Relaxed structures from a DFT study of Au on Y's site in Y3Al5O12 (Ia-3d)

They can include metastable forms and reference structures, such as a clean host or a free molecule. Learned potentials proposed many of the starting structures, and made any amorphous part.

A periodic cell (Al40AuO96Y23, charge -2), relaxed in r2SCAN:
160
Lattice="0 0 -12.0104 0 12.0104 0 12.0104 0 0" pbc="T T T"
Al 6.009 0.002 -12.006
Y 9.011 4.501 -12.003
Al -0.001 5.995 -12.009
Y 2.999 7.501 -12.002
Al 9.002 7.507 -12.008
Y 9.02 10.513 -11.997
Y 2.979 1.473 -11.947
O 5.433 1.794 -11.659
O 0.591 7.777 -11.675
O 6.612 4.218 -11.643
O 11.387 10.205 -11.644
O 1.771 11.622 -11.614
O 7.801 0.365 -11.406
O 4.227 5.631 -11.431
O 10.215 6.375 -11.405
O 9.58 2.652 -10.802
O 2.397 3.393 -10.803
O 8.393 8.637 -10.797
O 3.627 9.374 -10.812
Y 0.024 2.939 -10.481
Al 5.998 3.003 -10.507
Y 5.994 9.021 -10.505
Al 12 8.978 -10.522
O 11.502 0.661 -10.321
O 0.372 5.421 -10.223
O 6.385 6.603 -10.232
O 5.638 11.411 -10.224
O 3.511 1.313 -9.669
O 8.634 4.793 -9.614
O 2.673 7.186 -9.641
O 9.376 10.794 -9.607
O 7.212 2.397 -9.374
O 4.808 3.653 -9.373
O 10.77 8.399 -9.385
O 1.232 9.403 -9.396
Au 1.502 0.001 -9.008
Al 4.459 0 -9.008
Y 7.507 -0.001 -9.008
Al 10.554 0 -9.008
Al 3.003 3.002 -9.005
Al 9.004 2.998 -9.01
Al 1.516 6.005 -9.007
Y 4.512 6.005 -9.007
Al 7.508 6.005 -9.008
Y 10.517 6.005 -9.007
Al 3.003 9.008 -9.01
Al 9.005 9.012 -9.006
O 1.232 2.606 -8.62
O 10.77 3.612 -8.63
O 4.808 8.357 -8.642
O 7.212 9.612 -8.642
O 9.376 1.217 -8.409
O 2.673 4.824 -8.374
O 8.634 7.217 -8.401
O 3.51 10.697 -8.347
O 5.638 0.598 -7.791
O 6.385 5.407 -7.784
O 0.372 6.589 -7.792
O 11.503 11.35 -7.695
Y 5.994 2.989 -7.511
Al 12 3.032 -7.494
Al 5.998 9.006 -7.508
Y 0.024 9.07 -7.534
O 3.627 2.636 -7.203
O 8.393 3.373 -7.218
O 2.397 8.617 -7.212
O 9.58 9.358 -7.214
O 10.215 5.635 -6.609
O 4.227 6.379 -6.584
O 7.802 11.644 -6.61
O 1.771 0.388 -6.401
O 11.387 1.804 -6.372
O 6.612 7.792 -6.373
O 5.433 10.216 -6.356
O 0.591 4.233 -6.341
Y 2.98 10.537 -6.068
Al 0 0.003 -6.006
Al 3.014 1.514 -5.975
Y 9.019 1.497 -6.019
Y 2.999 4.509 -6.013
Al 9.002 4.503 -6.007
Al -0.001 6.015 -6.006
Al 6.008 6.006 -6.004
Al 3.007 7.513 -5.991
Y 9.011 7.509 -6.012
Al 9.016 10.511 -6.004
Al 6.009 12.008 -6.01
O 11.4 7.791 -5.65
O 6.621 1.789 -5.634
O 5.409 4.217 -5.633
O 0.606 10.214 -5.614
O 4.244 0.377 -5.396
O 7.793 5.635 -5.394
O 1.791 6.379 -5.388
O 10.205 11.645 -5.355
O 2.412 2.667 -4.774
O 9.605 3.374 -4.79
O 3.614 8.653 -4.789
O 8.402 9.375 -4.789
Y 0.004 2.994 -4.498
Al 6.011 3 -4.505
Y 6.002 9.015 -4.506
Al 12.006 8.994 -4.511
O 0.331 0.633 -4.183
O 11.636 5.41 -4.214
O 5.643 6.61 -4.213
O 6.379 11.404 -4.215
O 8.629 1.224 -3.6
O 3.378 4.793 -3.597
O 9.371 7.216 -3.608
O 2.631 10.794 -3.586
O 4.798 2.398 -3.372
O 7.221 3.613 -3.373
O 1.212 8.391 -3.377
O 10.787 9.586 -3.377
Al 1.487 -0.001 -3.002
Y 4.497 0 -3.002
Al 7.505 0 -3.002
Y 10.501 0 -3.002
Al 3.004 3.001 -2.992
Al 9.005 3.004 -3.001
Y 1.502 6.004 -3.003
Al 4.509 6.005 -3.002
Y 7.507 6.004 -3.003
Al 10.505 6.005 -3.002
Al 3.004 9.009 -3.013
Al 9.005 9.006 -3.004
O 10.787 2.424 -2.628
O 1.213 3.619 -2.628
O 7.221 8.396 -2.632
O 4.798 9.613 -2.632
O 2.631 1.215 -2.418
O 9.371 4.794 -2.398
O 3.378 7.217 -2.409
O 8.628 10.786 -2.404
O 6.379 0.606 -1.79
O 5.643 5.4 -1.791
O 11.636 6.599 -1.79
O 0.33 11.377 -1.822
Y 6.002 2.995 -1.498
Al 12.007 3.016 -1.494
Y 0.004 9.016 -1.507
Al 6.012 9.009 -1.5
O 8.402 2.635 -1.216
O 3.613 3.357 -1.216
O 9.605 8.635 -1.215
O 2.412 9.343 -1.23
O 10.205 0.366 -0.65
O 1.791 5.63 -0.617
O 7.792 6.375 -0.611
O 4.244 11.633 -0.608
O 0.606 1.796 -0.391
O 11.4 4.219 -0.355
O 5.409 7.792 -0.372
O 6.621 10.221 -0.371
Al 9.015 1.499 -0.001
Al 3.007 4.497 -0.013
Al 6.009 6.004 -0.001
Al 3.014 10.496 -0.029
Al 0 12.007 0.001

A periodic cell (Al40AuO96Y23, charge -1, atomic moments summing to 1 μB), relaxed in r2SCAN with forces of up to 0.15 eV/Å left:
160
Lattice="0 0 -12.0104 0 12.0104 0 12.0104 0 0" pbc="T T T"
Al 5.999 -0.001 -12.007
Y 2.963 1.47 -12
Al 9.008 1.498 -12.008
Y 9.011 4.5 -12.007
Y 3.003 7.496 -12.004
Y 9.017 10.507 -12.006
O 0.594 7.778 -11.677
O 5.398 1.782 -11.634
O 6.609 4.213 -11.637
O 11.393 10.211 -11.641
O 1.778 11.622 -11.61
O 7.791 0.365 -11.401
O 4.229 5.625 -11.417
O 10.216 6.374 -11.405
O 9.6 2.636 -10.796
O 2.407 3.376 -10.803
O 8.399 8.641 -10.796
O 3.62 9.377 -10.808
Y 0.023 2.985 -10.491
Al 6.004 2.995 -10.506
Y 5.997 9.013 -10.512
Al 11.999 8.976 -10.524
O 11.631 0.656 -10.262
O 0.375 5.415 -10.225
O 6.38 6.611 -10.226
O 5.618 11.409 -10.214
O 3.322 1.203 -9.628
O 8.633 4.793 -9.618
O 2.675 7.187 -9.635
O 9.396 10.805 -9.61
O 7.221 2.394 -9.372
O 4.784 3.585 -9.373
O 10.772 8.391 -9.387
O 1.224 9.409 -9.397
Y 7.507 0 -9.008
Al 10.562 0.007 -9.025
Al 2.98 3.02 -8.995
Al 9.009 3.001 -9.01
Al 1.515 6.007 -9.01
Y 4.514 6.009 -9.008
Al 7.509 6.008 -9.008
Y 10.514 6.008 -9.01
Al 2.983 9.002 -9.017
Al 9.014 9.013 -9.01
Al 4.452 11.994 -9.002
Au 1.502 0.082 -8.927
O 1.217 2.615 -8.618
O 10.767 3.622 -8.633
O 4.794 8.402 -8.642
O 7.223 9.618 -8.644
O 9.396 1.206 -8.407
O 2.673 4.825 -8.381
O 8.634 7.222 -8.397
O 3.382 10.757 -8.353
O 5.617 0.602 -7.802
O 6.379 5.397 -7.792
O 0.376 6.596 -7.793
O 11.691 11.39 -7.805
Y 5.998 2.992 -7.504
Al 11.987 3.045 -7.491
Y 0.04 9.019 -7.538
Al 6.006 9.011 -7.51
O 3.614 2.631 -7.208
O 8.398 3.369 -7.222
O 2.402 8.621 -7.208
O 9.615 9.385 -7.226
O 10.217 5.637 -6.612
O 4.23 6.38 -6.595
O 7.793 11.647 -6.615
O 1.785 0.391 -6.394
O 11.399 1.801 -6.377
O 6.612 7.794 -6.379
O 5.414 10.223 -6.373
O 0.593 4.235 -6.341
Al 0.023 0.014 -5.989
Al 3.026 1.517 -5.963
Y 9.015 1.504 -6.016
Y 3.003 4.514 -6.008
Al 9.004 4.504 -6.009
Al 6.008 6.005 -6.004
Al 12.009 6.012 -6.001
Al 3.013 7.51 -5.992
Y 9.014 7.513 -6.013
Y 2.98 10.528 -6.024
Al 9.009 10.513 -6.013
Al 6.004 12.009 -6.008
O 6.616 1.787 -5.639
O 5.407 4.215 -5.635
O 11.402 7.787 -5.647
O 0.596 10.216 -5.632
O 4.247 0.376 -5.387
O 7.793 5.638 -5.402
O 1.792 6.38 -5.391
O 10.229 11.646 -5.424
O 2.41 2.668 -4.773
O 9.607 3.374 -4.793
O 3.615 8.648 -4.784
O 8.404 9.382 -4.796
Y 0 3.001 -4.494
Al 6.01 2.999 -4.504
Y 6.003 9.012 -4.508
Al 12.002 9 -4.514
O 0.33 0.627 -4.183
O 11.637 5.407 -4.214
O 5.642 6.61 -4.216
O 6.38 11.401 -4.215
O 8.634 1.217 -3.612
O 3.376 4.795 -3.601
O 9.372 7.219 -3.611
O 2.627 10.794 -3.593
O 4.796 2.396 -3.372
O 7.221 3.607 -3.37
O 1.211 8.397 -3.383
O 10.784 9.602 -3.383
Al 7.505 0.001 -3.001
Y 10.499 0 -2.999
Al 3.004 3.007 -2.997
Al 9.005 3.004 -3.003
Y 1.501 6.005 -3.004
Al 4.508 6.005 -3.002
Y 7.507 6.005 -3.004
Al 10.505 6.007 -3.003
Al 3.004 9.004 -3.007
Al 9.006 9.007 -3.006
Al 1.488 12.009 -3.001
Y 4.499 12.009 -3.001
O 10.784 2.413 -2.629
O 1.211 3.617 -2.629
O 7.221 8.403 -2.636
O 4.797 9.614 -2.634
O 2.627 1.215 -2.413
O 9.372 4.793 -2.398
O 3.374 7.215 -2.405
O 8.633 10.793 -2.398
O 6.379 0.611 -1.787
O 5.641 5.397 -1.789
O 11.639 6.603 -1.793
O 0.328 11.383 -1.821
Y 5.999 2.996 -1.496
Al 12.001 3.017 -1.499
Y 0 9.015 -1.513
Al 6.01 9.01 -1.501
O 8.401 2.63 -1.215
O 3.612 3.361 -1.222
O 9.607 8.636 -1.217
O 2.409 9.342 -1.23
O 10.22 0.367 -0.607
O 1.792 5.626 -0.612
O 7.792 6.372 -0.605
O 4.241 11.632 -0.617
O 0.601 1.801 -0.388
O 11.398 4.224 -0.361
O 5.406 7.792 -0.373
O 6.614 10.223 -0.367
Al 3.011 4.495 -0.009
Al -0.001 6.001 -0.004
Al 6.007 6.003 -0.001
Al 9.003 7.507 0.001
Al 3.014 10.495 -0.032
Al 0.02 12.001 -0.006

A periodic cell (Al40AuO96Y23, charge +1, atomic moments summing to 0.9 μB), relaxed in r2SCAN:
160
Lattice="0 0 -12.0104 0 12.0104 0 12.0104 0 0" pbc="T T T"
Al 8.999 1.499 -11.988
Y 9.011 4.498 -12.004
O 0.596 7.778 -11.665
O 5.37 1.768 -11.616
O 6.607 4.207 -11.629
O 11.407 10.23 -11.629
O 1.77 11.604 -11.551
O 7.778 0.362 -11.392
O 4.228 5.626 -11.396
O 10.224 6.371 -11.404
O 9.642 2.609 -10.775
O 2.416 3.36 -10.793
O 8.411 8.645 -10.796
O 3.606 9.387 -10.787
Al 6.013 2.981 -10.506
Y 0.038 3.053 -10.494
Y 6.008 9.002 -10.514
Al 11.99 8.978 -10.532
O 0.38 5.404 -10.221
O 6.373 6.622 -10.213
O 5.593 11.401 -10.204
O 11.825 0.657 -10.107
O 3.186 1.098 -9.663
O 8.639 4.789 -9.616
O 2.66 7.197 -9.623
O 9.42 10.813 -9.617
O 7.234 2.384 -9.369
O 4.767 3.527 -9.376
O 10.788 8.39 -9.382
O 1.231 9.461 -9.412
Au 1.502 0.001 -9.007
Al 4.456 0 -9.007
Y 7.506 0 -9.007
Al 10.557 0.001 -9.008
Al 2.97 3.047 -8.983
Al 9.02 3.004 -9.003
Al 1.51 6.006 -9.007
Y 4.516 6.006 -9.007
Al 7.512 6.006 -9.007
Y 10.509 6.006 -9.006
Al 2.971 8.966 -9.031
Al 9.02 9.007 -9.012
O 1.231 2.55 -8.603
O 10.788 3.621 -8.632
O 4.767 8.483 -8.638
O 7.234 9.626 -8.645
O 9.42 1.198 -8.398
O 2.659 4.815 -8.391
O 8.639 7.222 -8.397
O 3.187 10.911 -8.352
O 11.825 11.354 -7.909
O 5.592 0.609 -7.809
O 6.372 5.389 -7.801
O 0.379 6.607 -7.793
Y 6.009 3.009 -7.499
Al 11.991 3.033 -7.482
Y 0.039 8.959 -7.52
Al 6.013 9.03 -7.508
O 3.605 2.624 -7.227
O 8.411 3.365 -7.218
O 2.415 8.651 -7.221
O 9.642 9.402 -7.239
O 10.223 5.64 -6.61
O 4.228 6.385 -6.617
O 7.778 11.649 -6.623
O 1.77 0.406 -6.463
O 11.408 1.781 -6.384
O 6.607 7.804 -6.386
O 5.37 10.243 -6.398
O 0.595 4.232 -6.349
Al 0.03 0.024 -5.963
Al 5.992 0.005 -6.003
Al 3.022 1.526 -5.976
Y 9.004 1.508 -6
Y 3.001 4.516 -5.994
Al 9.01 4.508 -6.004
Al 0 6.007 -5.995
Al 6.007 6.009 -6.005
Al 3.016 7.514 -6.004
Y 9.011 7.513 -6.009
Y 2.964 10.523 -5.955
Al 8.999 10.512 -6.026
O 6.601 1.789 -5.642
O 5.397 4.219 -5.633
O 11.404 7.788 -5.641
O 0.588 10.225 -5.648
O 10.245 11.642 -5.48
O 4.222 0.375 -5.386
O 7.792 5.642 -5.407
O 1.796 6.385 -5.402
O 2.406 2.657 -4.775
O 9.615 3.374 -4.788
O 3.609 8.645 -4.785
O 8.405 9.39 -4.8
Y 0 3.014 -4.492
Al 6.002 3.003 -4.5
Y 6.002 9.012 -4.509
Al 11.997 9.008 -4.511
O 0.345 0.615 -4.194
O 11.64 5.404 -4.213
O 5.639 6.613 -4.218
O 6.372 11.401 -4.219
O 8.64 1.206 -3.618
O 3.372 4.794 -3.604
O 9.374 7.222 -3.611
O 2.623 10.796 -3.603
O 4.788 2.397 -3.367
O 7.22 3.6 -3.366
O 1.206 8.405 -3.381
O 10.785 9.622 -3.381
Al 1.493 0 -3
Y 4.503 0.001 -3.001
Al 7.5 0 -3.002
Y 10.498 0.001 -3.001
Al 3.002 3.012 -3.001
Al 9.005 3.002 -2.998
Y 1.501 6.005 -3.002
Al 4.508 6.005 -3.002
Y 7.506 6.005 -3.002
Al 10.505 6.005 -3.002
Al 3.002 8.998 -3.003
Al 9.006 9.008 -3.005
O 10.785 2.389 -2.623
O 1.206 3.605 -2.623
O 7.221 8.411 -2.638
O 4.789 9.614 -2.636
O 2.622 1.215 -2.399
O 9.374 4.788 -2.394
O 3.372 7.216 -2.4
O 8.64 10.805 -2.386
O 6.373 0.61 -1.785
O 5.638 5.396 -1.785
O 11.64 6.607 -1.791
O 0.344 11.396 -1.808
Y 6.002 2.998 -1.494
Al 11.997 3.003 -1.493
Y 0.001 8.997 -1.512
Al 6.003 9.007 -1.504
O 8.406 2.621 -1.204
O 3.609 3.366 -1.219
O 9.615 8.637 -1.216
O 2.406 9.353 -1.228
O 1.796 5.625 -0.602
O 7.792 6.369 -0.597
O 4.223 11.636 -0.617
O 10.245 0.369 -0.523
O 0.588 1.786 -0.356
O 11.404 4.223 -0.363
O 5.397 7.791 -0.37
O 6.601 10.222 -0.361
Y 2.963 1.488 -0.048
Al 3.016 4.497 0.001
Al 0 6.004 -0.009
Al 6.007 6.002 0.001
Y 3.001 7.494 -0.01
Al 9.01 7.503 0
Al 3.023 10.485 -0.028
Y 9.004 10.503 -0.004
Al 0.03 11.987 -0.039
Al 5.992 12.006 0

A periodic cell (Al20AuO48Y11, charge +2, net moment 2 μB), relaxed in HSE06 with forces of up to 0.12 eV/Å left:
80
Lattice="6.0052 6.0052 -6.0052 6.0052 6.0052 6.0052 6.0052 -6.0052 -6.0052" pbc="T T T"
O 11.848 0.661 -10.093
Al 10.56 -0.001 -9.011
Al 9.028 2.986 -9.006
O 13.252 2.485 -8.6
O 9.42 1.188 -8.401
Al 11.975 3.008 -7.478
O 8.429 3.339 -7.223
O 7.786 -0.364 -6.617
O 6.598 -4.215 -6.369
O 11.397 1.767 -6.374
O 12.591 4.214 -6.35
Al 9.005 -1.503 -6.021
Y 9 1.488 -6.011
Al 9.051 4.467 -6.022
Y 15.004 4.514 -6.007
Al 11.995 5.998 -5.994
O 6.586 1.789 -5.666
O 10.244 -0.376 -5.456
O 7.762 5.586 -5.51
O 13.791 6.369 -5.399
O 8.42 -2.642 -4.796
O 14.435 2.664 -4.793
O 9.623 3.373 -4.773
Y 6.036 -2.942 -4.514
Al 5.965 2.995 -4.543
Y 12.025 3.005 -4.493
O 6.375 -0.604 -4.223
O 12.374 0.605 -4.198
O 11.602 5.393 -4.195
O 9.17 7.078 -3.677
O 8.651 1.197 -3.617
O 15.425 4.816 -3.616
O 4.807 2.394 -3.367
O 7.249 3.519 -3.422
O 13.235 8.397 -3.371
Al 9 -2.959 -2.993
Y 4.506 -0.001 -3.006
Al 7.498 -0.001 -3.005
Y 10.505 0 -3.005
Al 3.022 3.019 -3.011
Al 9.006 2.959 -3.016
Au 7.507 6 -3.009
Al 10.463 6.004 -3.006
Y 13.513 6.004 -3.005
O 4.805 -2.394 -2.642
O 10.779 2.451 -2.629
O 13.236 3.613 -2.639
O 8.654 -1.195 -2.393
O 2.641 1.22 -2.403
O 9.172 4.927 -2.338
O 5.845 5.339 -1.926
O 6.374 0.604 -1.787
O 11.601 6.615 -1.816
Y 6.034 2.939 -1.492
Al 12.017 3.017 -1.501
Y 12.021 9.001 -1.517
O 8.418 2.642 -1.217
O 3.639 3.392 -1.23
O 9.621 8.635 -1.238
O 4.205 -0.363 -0.614
O 10.241 0.376 -0.556
O 7.765 6.418 -0.502
O 11.378 4.23 -0.39
Y 2.977 1.511 -0.068
Al 9.003 1.503 0.009
Al 6.014 6.014 0.043
Al 11.994 6.01 -0.017
Al 9.046 7.539 0.01
Y 8.981 4.498 0.061
O 5.372 1.773 0.386
O 6.596 4.212 0.359
O 11.395 10.243 0.362
O 10.212 6.369 0.61
O 9.643 2.613 1.224
Al 6.01 2.987 1.497
O 8.645 4.784 2.398
O 4.771 3.551 2.625
Al 7.524 6.005 3
O 6.371 5.399 4.196
Al 6.007 5.997 5.957

A periodic cell (Al20AuO48Y11), relaxed in HSE06 with forces of up to 0.10 eV/Å left:
80
Lattice="6.0052 6.0052 -6.0052 6.0052 6.0052 6.0052 6.0052 -6.0052 -6.0052" pbc="T T T"
O 11.86 0.659 -10.118
Al 10.594 -0.003 -9.017
Al 9.025 2.989 -9.007
O 13.227 2.656 -8.626
O 9.433 1.181 -8.414
Al 11.994 3.056 -7.489
O 8.423 3.314 -7.243
O 7.797 -0.369 -6.631
O 6.592 -4.193 -6.383
O 11.417 1.794 -6.385
O 12.602 4.237 -6.324
Al 9.03 4.484 -6.065
Al 9.023 -1.506 -6.038
Y 9.018 1.491 -6.018
Y 15.024 4.513 -5.996
Al 11.997 6.003 -5.997
O 6.593 1.767 -5.696
O 7.797 5.619 -5.675
O 10.261 -0.376 -5.489
O 13.803 6.373 -5.382
O 8.428 -2.627 -4.814
O 14.424 2.686 -4.773
O 9.605 3.384 -4.8
Y 6.053 -2.954 -4.486
Al 5.986 2.945 -4.527
Y 12.002 3.015 -4.5
O 6.389 -0.598 -4.22
O 12.329 0.64 -4.163
O 11.592 5.403 -4.191
O 8.694 1.16 -3.65
O 9.159 7.094 -3.673
O 15.435 4.819 -3.607
O 4.771 2.372 -3.377
O 7.219 3.334 -3.391
O 13.225 8.385 -3.373
Al 8.956 -2.947 -2.98
Y 4.505 0 -3.004
Al 7.52 0.003 -3.008
Y 10.511 0.009 -2.995
Al 3.018 3.014 -3.008
Al 8.955 2.961 -3.029
Au 7.51 6.005 -3.002
Al 10.428 5.998 -3.008
Y 13.514 6.007 -3.004
O 4.774 -2.375 -2.634
O 10.762 2.48 -2.629
O 13.223 3.628 -2.638
O 8.691 -1.159 -2.365
O 2.62 1.212 -2.405
O 9.162 4.896 -2.347
O 5.857 5.337 -1.917
O 6.391 0.6 -1.793
O 11.588 6.6 -1.824
Y 6.051 2.955 -1.522
Al 12.001 3.033 -1.499
Y 12.003 8.997 -1.514
O 8.424 2.627 -1.192
O 3.63 3.379 -1.244
O 9.603 8.631 -1.21
O 4.241 -0.372 -0.633
O 10.26 0.377 -0.525
O 11.382 4.242 -0.379
O 7.794 6.389 -0.347
Y 2.961 1.482 -0.051
Al 0.056 -0.025 -0.043
Al 9.02 1.506 0.029
Y 8.962 4.523 0.047
Al 11.996 6.007 -0.016
Al 6.06 6.029 0.055
Al 9.027 7.526 0.051
O 5.38 1.761 0.374
O 6.589 4.195 0.375
O 11.415 10.215 0.378
O 10.242 6.376 0.626
O 9.639 2.626 1.237
Al 5.993 2.972 1.495
O 8.628 4.79 2.403
O 4.754 3.521 2.625
Al 7.496 6.002 3.003
O 6.323 5.36 4.161

A periodic cell (Al20AuO48Y11, charge -1, net moment 1 μB), relaxed in HSE06:
80
Lattice="6.0052 6.0052 -6.0052 6.0052 6.0052 6.0052 6.0052 -6.0052 -6.0052" pbc="T T T"
O 11.662 0.656 -10.249
Al 10.574 0.005 -9.026
O 13.224 2.621 -8.628
O 9.402 1.196 -8.42
Al 11.992 3.049 -7.493
O 8.413 3.328 -7.237
O 7.802 -0.37 -6.624
O 6.608 -4.199 -6.394
O 11.409 1.802 -6.381
O 12.606 4.232 -6.335
Al 9.019 -1.509 -6.027
Y 9.016 1.492 -6.013
Al 9.019 4.488 -6.047
Y 15.022 4.51 -6.004
Al 6.031 5.996 -6.011
Al 12.004 6.009 -6
O 6.603 1.773 -5.682
O 7.792 5.623 -5.62
O 10.241 -0.375 -5.445
O 13.807 6.37 -5.389
O 8.417 -2.631 -4.812
O 14.42 2.675 -4.778
O 9.618 3.372 -4.81
Y 6.03 -3.013 -4.492
Al 5.997 2.963 -4.521
Y 12.005 3.006 -4.499
O 6.385 -0.594 -4.215
O 12.342 0.628 -4.185
O 11.617 5.413 -4.204
O 8.681 1.178 -3.639
O 15.409 4.806 -3.597
O 9.301 7.193 -3.63
O 4.775 2.382 -3.379
O 7.225 3.39 -3.387
O 13.219 8.391 -3.375
Al 8.983 -2.991 -2.995
Y 4.504 -0.002 -3.007
Al 7.522 0.001 -3.007
Y 10.511 0.004 -3
Al 3.012 3.011 -3.001
Al 8.985 2.999 -3.014
Al 10.448 5.989 -2.999
Y 13.513 6.004 -3.006
Au 7.508 6.079 -2.93
O 4.77 -2.386 -2.636
O 10.789 2.418 -2.635
O 13.22 3.622 -2.64
O 8.679 -1.181 -2.377
O 2.626 1.211 -2.412
O 9.359 4.766 -2.348
O 6.384 0.592 -1.794
O 5.715 5.381 -1.816
O 11.619 6.596 -1.808
Y 6.043 3.001 -1.531
Al 12.003 3.021 -1.503
Y 12.005 9.003 -1.512
O 8.409 2.616 -1.198
O 3.615 3.362 -1.228
O 9.612 8.634 -1.203
O 4.236 -0.375 -0.623
O 10.233 0.369 -0.587
O 11.412 4.221 -0.357
O 7.797 6.388 -0.384
Y 2.968 1.473 -0.005
Al 9.018 1.501 0.016
Y 8.987 4.52 -0.012
Al 6.033 6.015 0.01
Al 12.009 5.999 -0.009
Al 9.029 7.522 0.044
O 5.396 1.777 0.357
O 6.6 4.198 0.369
O 11.403 10.205 0.367
O 10.246 6.375 0.616
O 9.609 2.647 1.216
Al 5.997 2.982 1.491
O 8.63 4.794 2.406
O 4.775 3.565 2.625
Al 9.012 2.996 2.994
Al 7.494 6.004 3.001
O 6.335 5.371 4.178

A periodic cell (Al20AuO48Y11, charge -2), relaxed in HSE06:
80
Lattice="6.0052 6.0052 -6.0052 6.0052 6.0052 6.0052 6.0052 -6.0052 -6.0052" pbc="T T T"
O 11.521 0.67 -10.306
Al 9.013 -2.995 -8.99
Al 10.565 0.004 -9.002
O 13.243 2.609 -8.621
O 9.384 1.215 -8.416
Al 12.012 3.038 -7.488
O 8.415 3.339 -7.222
O 7.817 -0.363 -6.615
O 6.62 -4.202 -6.384
O 11.403 1.812 -6.365
O 12.617 4.23 -6.331
Al 9.027 -1.502 -6.012
Al 6.015 -0.008 -6.003
Y 9.023 1.494 -6.002
Al 9.021 4.496 -6.031
Y 15.029 4.518 -5.997
Al 6.016 6.009 -5.994
O 6.612 1.782 -5.667
O 7.79 5.628 -5.599
O 10.219 -0.364 -5.372
O 13.823 6.376 -5.384
O 8.409 -2.613 -4.796
O 14.42 2.674 -4.775
O 9.63 3.373 -4.804
Y 6.031 -3.052 -4.475
Al 6.007 2.974 -4.51
Y 12.009 3.009 -4.486
O 6.386 -0.577 -4.206
O 12.354 0.629 -4.185
O 11.649 5.423 -4.208
O 9.512 7.314 -3.664
O 8.679 1.191 -3.623
O 15.39 4.799 -3.583
O 4.78 2.399 -3.37
O 7.239 3.403 -3.378
O 13.215 8.396 -3.363
Al 3.007 -3.002 -3.008
Y 4.51 0.004 -2.997
Al 7.529 0.004 -2.997
Y 10.517 0.004 -2.995
Al 9.012 3.009 -2.996
Au 7.512 6.006 -2.988
Al 10.468 6.009 -2.998
Y 13.519 6.009 -2.997
Al 9.012 9.007 -2.998
O 4.781 -2.391 -2.623
O 10.815 2.379 -2.629
O 13.216 3.623 -2.63
O 8.679 -1.183 -2.37
O 2.635 1.214 -2.417
O 9.512 4.704 -2.332
O 6.386 0.585 -1.787
O 11.648 6.595 -1.787
O 5.513 5.343 -1.69
Al 12.006 3.018 -1.49
Y 6.031 3.06 -1.519
Y 12.009 9.009 -1.505
O 8.409 2.621 -1.197
O 3.585 3.337 -1.2
O 9.63 8.644 -1.189
O 4.242 -0.37 -0.603
O 10.22 0.372 -0.619
O 7.789 6.391 -0.393
O 11.442 4.212 -0.325
Al 6.015 0.015 0.009
Al 9.028 1.51 0.018
Y 8.997 4.531 -0.048
Al 6.015 6.009 0.004
Al 9.021 7.523 0.038
Y 2.991 1.481 0.059
O 5.437 1.801 0.336
O 6.619 4.209 0.391
O 11.404 10.206 0.373
O 10.246 6.383 0.614
O 9.59 2.676 1.212
Al 6.001 2.994 1.502
O 8.64 4.799 2.429
O 4.809 3.633 2.641
Al 7.499 6.009 3.009
O 6.35 5.383 4.198

A periodic cell (Al20AuO48Y11, charge +1, net moment 1 μB), relaxed in HSE06 with forces of up to 0.11 eV/Å left:
80
Lattice="6.0052 6.0052 -6.0052 6.0052 6.0052 6.0052 6.0052 -6.0052 -6.0052" pbc="T T T"
O 11.861 0.674 -10.08
Al 10.575 0 -9.013
Al 9.022 2.998 -9
O 13.235 2.645 -8.623
O 9.421 1.189 -8.406
Al 11.992 3.054 -7.492
O 8.414 3.347 -7.219
O 7.789 -0.37 -6.631
O 6.607 -4.21 -6.359
O 11.415 1.785 -6.397
O 12.589 4.239 -6.326
Al 9.017 -1.502 -6.042
Y 9.006 1.492 -6.019
Al 9.034 4.474 -6.012
Y 15.011 4.513 -5.997
Al 6.03 5.991 -6.017
Al 11.993 6.006 -5.991
O 6.583 1.767 -5.691
O 10.259 -0.375 -5.496
O 7.775 5.592 -5.455
O 13.795 6.375 -5.386
O 8.44 -2.625 -4.81
O 14.418 2.656 -4.799
O 9.621 3.364 -4.781
Y 6.054 -2.942 -4.479
Al 5.986 2.951 -4.525
Y 12.01 3.004 -4.505
O 6.376 -0.593 -4.223
O 12.379 0.604 -4.217
O 11.594 5.402 -4.193
O 8.693 1.152 -3.649
O 15.426 4.815 -3.611
O 9.161 7.098 -3.641
O 4.771 2.369 -3.382
O 7.228 3.361 -3.393
O 13.228 8.402 -3.37
Al 8.963 -2.924 -2.98
Y 4.498 0 -3.006
Al 7.514 0.001 -3.007
Y 10.525 0.002 -3.004
Al 8.963 2.927 -3.032
Al 3.017 3.006 -3.016
Au 7.537 6.006 -3
Al 10.452 6.004 -3.006
Y 13.513 6.005 -3.006
O 4.771 -2.37 -2.63
O 10.774 2.445 -2.628
O 13.228 3.609 -2.643
O 8.694 -1.151 -2.364
O 2.626 1.214 -2.395
O 9.164 4.906 -2.368
O 5.857 5.332 -1.939
O 6.377 0.593 -1.789
O 11.594 6.608 -1.819
Y 6.053 2.941 -1.532
Al 12.012 3.011 -1.496
Y 12.011 9.007 -1.508
O 8.439 2.624 -1.2
O 3.635 3.378 -1.241
O 9.621 8.647 -1.232
O 4.199 -0.359 -0.607
O 7.774 6.42 -0.565
O 10.26 0.375 -0.517
O 11.377 4.23 -0.39
Y 2.97 1.505 -0.054
Al 9.017 1.501 0.03
Y 8.977 4.498 0.049
Al 6.026 6.02 0.008
Al 11.992 6.004 -0.021
Al 9.036 7.537 -0.001
O 6.607 4.211 0.347
O 5.372 1.775 0.384
O 11.415 10.226 0.386
O 10.201 6.363 0.599
O 9.641 2.626 1.234
Al 6.006 2.995 1.489
O 8.631 4.791 2.388
O 4.769 3.56 2.622
Al 7.511 6.005 2.999
O 6.372 5.4 4.209
